{"formula": "VRuNb2O8", "sg": "Immm, #71", "case": "(001) in-plane biaxial strain of +2%", "xc": "DFT-PBEsol", "remark": "doubtful", "mean atomic volume [Å³ per atom]": 11}
{"formula": "NbPt3S6Se2", "sg": "P2/m, #10", "xc": "PBE+D3(BJ)", "mean atomic volume [Å³ per atom]": 19}
{"formula": "ZrTa5C6", "sg": "P2/m", "case": "-1% biaxial strain in the (001) plane", "xc": "PET-OMAD-S (machine-learned potential)", "mean atomic volume [Å³ per atom]": 11}
{"formula": "Pb2ZrTiO6", "sg": "P4/mmm, #123", "xc": "MACE-MPA-0 (machine-learned potential)", "mean atomic volume [Å³ per atom]": 14}
{"formula": "Nb2CSi", "sg": "Pmmn, #59", "case": "pressure: 8 GPa", "xc": "DFT-PBE", "mean atomic volume [Å³ per atom]": 14}
{"formula": "ScGe2SbTe5", "sg": "P3m1, #156", "case": "(0001) in-plane biaxial strain of -1%", "xc": "rev-vdW-DF2", "mean atomic volume [Å³ per atom]": 29}
{"formula": "Ca2FeNiO5", "sg": "Ima2, #46", "xc": "PBE+U", "mean atomic volume [Å³ per atom]": 12}
{"formula": "Co5NiGe3Si3", "sg": "Imm2, #44", "xc": "DFT-PBEsol", "mean atomic volume [Å³ per atom]": 11}
{"formula": "C", "sg": "R-3, #148", "xc": "GFN1-xTB (tight binding)", "mean atomic volume [Å³ per atom]": 5, "experiment": "C (Fd-3m): volume = 5.67 Å³/atom (303 K, diffraction)"}
{"formula": "Mg2SiGeN4", "sg": "Pc, #7", "case": "(010) in-plane biaxial strain of +0.75%", "xc": "DFT-PBEsol", "mean atomic volume [Å³ per atom]": 11}
{"formula": "MnZnTe2", "sg": "R-3m", "xc": "MACE-MPA-0 (machine-learned potential)", "mean atomic volume [Å³ per atom]": 24}
{"formula": "Hf3N4", "sg": "I-43d, #220", "xc": "r²SCAN+rVV10", "mean atomic volume [Å³ per atom]": 15}